When the K2 O7 V2 Zn1 (021) surface [C2/c] is calculated with r2SCAN+U, the surface energy σ is 0.43 J/m^2.
When Ni2(AsO4)Cl [I41/amd] is calculated with r2SCAN+U, the ρ_calc is 4.50 g/cm3 and the formation energy with respect to competing phases is 96 meV per atom.
We ran r2SCAN on Mg4Cu4Sn3Ge [P-43m] and found that its mean atomic volume is 19.0 Å3/atom.
When α-NF3 [Pnma] is calculated with HSE06, the calculated Eg^dir is 8.95 eV.
When Au3 In1 Pd4 [I4/mmm] is calculated with r2SCAN, the ρ(300 K) is 5.0 uOhm cm.
When Hf1 Mg5 N8 Ta2 [P1̄] (gap: HSE06, wavelength: 193, period: 100, width: 30, height: 150) is calculated with r2SCAN with the gap of HSE06, with independent particles, the film refractive index at 193 nm is 2.28 and the optical constant k of the film at 193 nm is 1.05.
When MoTe2 (P63/mmc) is measured, the volume is 24.96 Å³/atom (diffraction). We ran vdW-DF-cx on 2H-MoTe2 [P63/mmc] and found that its mean atomic volume is 24.7 Å3/atom.
When the Nb2 Ni1 (115) surface [Fmmm] (NSP calculation) is calculated with r2SCAN, the WF is 4.21 eV.